Simulation summary

1. β-Si$_{3}$N$_{4}$, under biaxial strain of -1.5% in the (10$\bar{1}$0) plane: GFN1-xTB (tight binding) volume 11.1 Å³ per atom; vs lab value: unstrained Si3N4 (P63/m): volume 10.42 Å³/atom (diffraction)
2. Mg$_{5}$ZnO$_{6}$ (Amm2): MACE-MPA-0 (machine-learned potential) volume 11.3 Å³ per atom
3. MgCo$_{7}$O$_{8}$ (P3m1), -0.75% [0001] uniaxial strain: MACE-MPA-0 (machine-learned potential) (remark: not the ground state) volume 12.4 Å³ per atom
4. ScPb2TaO6 (Amm2), -2% biaxial strain in the (001) plane: PBE volume 13.9 Å³ per atom